Simulation summary

DFT (PBEsol) gives an ultrathin sheet of FePS3 a net magnetization of 0.61 Bohr magnetons per atom.
DFT (PBEsol) gives neutral O in an interstitial position in ReNCl4 (I4) (24-atom simulation cell, with respect to the elemental phases) (remark: doubtful: it includes the strain energy of another functional's geometry) a formation energy E_f of 0.21 eV.
PET-MAD-S 1.6 (machine-learned potential) gives In4GaP3Sb2 (R3m) a formation energy from the elements of -0.24 eV/atom.
SevenNet-l3i5 (machine-learned potential) gives YLuTa2O8 (P2) a shear sound speed (polycrystalline) of 2.382 km s⁻¹ and an elastic Debye temperature θ_D of 338.0 K.
optB88-vdW predicts that GeBiSbSe4 (R3m) has a calculated lowest direct bandgap of 0.442 eV.
HSE06@PBE gives the (110) surface of zinc-blende SiGe (F-43m) (13.8 Å film, hydrogen-capped) a calculated band gap of 1.51 eV. Experiment gives Si0.5Ge0.5 (alloy, amorphous) an optical gap of 1.43 eV (film, hydrogenated a-Si,Ge:H, about 50 at.% Ge, magnetron sputtered, Tauc plot).
DFT (PBEsol) predicts that an ultrathin sheet of WMoSe2Te2 (Pmn21) (1-layer) (remark: doubtful: the gap is so narrow that the bands may be crossed or inverted) has a calculated band gap of 0.12 eV.
r2SCAN meta-GGA gives Al substituting for Fe (site 1 of 3) in Fe3O4 (F-43m) (1 in 12) a density of states N(E) averaged over approximately E_F ± 0.4 eV of 0.387 states/eV per atom, a spin polarisation in the vicinity of the Fermi level of -86.41 %, a total spin moment per cell of 31 Bohr magnetons and a maximum site-projected spin moment of 3.692 Bohr magnetons.
PW91 predicts that Fe-site Cr in Fe2Ni (I4/mmm) (-2% equibiaxial strain parallel to (001), Cr doping level 25%) (remark: doubtful) has a density of states N(E) averaged over approximately E_F ± 0.4 eV of 1.053 states/eV per atom, a spin polarisation in the vicinity of the Fermi level of -33.54 %, a total spin moment per cell of 5.182 Bohr magnetons and a maximum site-projected spin moment of 2.278 Bohr magnetons.
MACE-MPA-0 (machine-learned potential) gives neutral antisite Te on the Pb sublattice (next to 2 Se and 4 Te) in Pb2Sn4Se3Te3 (P2/m) (24-atom simulation cell, with respect to the elemental phases) a formation energy E_f of 1.39 eV.
vdW-DF-cx gives neutral antisite Ga on the Ge sublattice (site 1 of 2) in GaGe2SbTe5 (P3m1) (36-atom simulation cell, with respect to the elemental phases) (remark: doubtful: it includes the strain energy of another functional's geometry) a formation energy E_f of -0.21 eV.
DFT (PBE) predicts that the (001) surface plane of MgTiN2 (Pnma) (10.7 Å slab) has a specific surface energy of 1.36 J m-2.
r2SCAN meta-GGA predicts that TaTe4 (P4/mcc) has a volume of 30.1 Å³ per atom. In experiments on TaTe4 (P4cc), the volume is 28.89 Å³/atom (diffraction).
DFT (PBE) gives Ni3RuSi8 (Pm-3m) a volume of 13.8 Å³ per atom.
HSE06 hybrid DFT predicts that Cd3CoSe2S2 (Amm2) has a net magnetization of 0.38 Bohr magnetons per atom.
DFT (PBE) gives RuRhAgAl (F-43m) a lowest Γ-point phonon frequency excluding acoustic modes (imaginary reported as negative) of 144.3 cm-1.
PET-MAD-S 1.6+D3(BJ) (machine-learned potential) predicts that Ca3MgCl8 (C2/m) has a volume of 26.1 Å³ per atom.
DFT-LDA predicts that an ultrathin sheet of HfSn2Se6 has a VBM depth below vacuum of 6.02 eV.
rSCAN predicts that Ta3Nb2VAsP5 (Cm) (remark: doubtful: it includes the strain energy of another functional's geometry) has a formation energy from the elements of -0.98 eV/atom.
optB86b-vdW predicts that neutral C in an interstitial position in Zr2TiN3 (P2/m) (24-atom simulation cell, with respect to the elemental phases) (remark: doubtful: it includes the strain energy of another functional's geometry) has a formation energy E_f of 3.48 eV.
DFT (PBEsol) predicts that Sn2W2S4TeSe3 (P3m1) (remark: doubtful: it includes the strain energy of another functional's geometry) has an E_mix (ref. SnWS2Se2 and SnWS2Te2, both P3m1) of 30.13 meV per atom.
rVV10 predicts that an ultrathin sheet of SnGeSe2 (Pmc21) (3 layers thick) has a cleavage energy E_cl of 0.56 J m-2.
PET-MAD-S 1.6 (machine-learned potential) predicts that a neutral Sb vacancy in GaSb (I-4m2) (+3% biaxial (001) strain, 32-atom supercell, Ga-rich conditions) has a formation energy E_f of 3.08 eV.
DFT-LDA gives a neutral C self-interstitial in Si5C (Imm2) (cell size N_atoms = 30) a density of states N(E) averaged over approximately E_F ± 0.4 eV of 0.130 states/eV per atom.
DFT (PBE) gives a neutral Ga-on-B antisite in GaB2AsSb2 (Cm) (30-atom cell, from the pure elements) (remark: doubtful: it includes the strain energy of another functional's geometry) a formation energy E_f of -0.02 eV.
r2SCAN meta-GGA gives N-site H in Ta2CN (Pmma) (substituted fraction x = 1/8) a ΔE_sub of 3.53 eV.
HSE06@PBE predicts that a neutral C vacancy in BaC2N2S2 (C2/c) (cell size N_atoms = 28) has a calculated widest DOS gap near the Fermi level E_F of 2.599 eV, a calculated gap between the highest occupied and lowest unoccupied levels of 2.599 eV, a total spin moment per cell of 2 Bohr magnetons and a maximum site-projected spin moment of 0.388 Bohr magnetons.
DFT (PBE) gives MnIrSi (Pnma) a net magnetization of 1.18 Bohr magnetons per atom.
DFT (PBEsol) gives the (110) surface plane of Heusler LiAg2Sn (6.9 Å slab) a specific surface energy of 0.82 J m-2.
HSE06 hybrid DFT predicts that As substituting for Se (next to 3 Cd and 1 Mg) in MgCd2ZnSe4 (R3m) (6.25% As) has a calculated gap between the highest occupied and lowest unoccupied levels of 0.000 eV.
WC predicts that InGaAl4P6 (Cm) (remark: doubtful: it includes the strain energy of another functional's geometry) has an E_mix (ref. GaAl2P3 and InAl2P3, both Imm2) of 2.825 meV per atom.
DFT (PBE) predicts that the (110) surface plane of zinc-blende GaP (5.8 Å slab) has a specific surface energy of 0.79 J m-2. Measurements on it find a surface energy of 1.9 J/m² (zinc-blende, (110) face).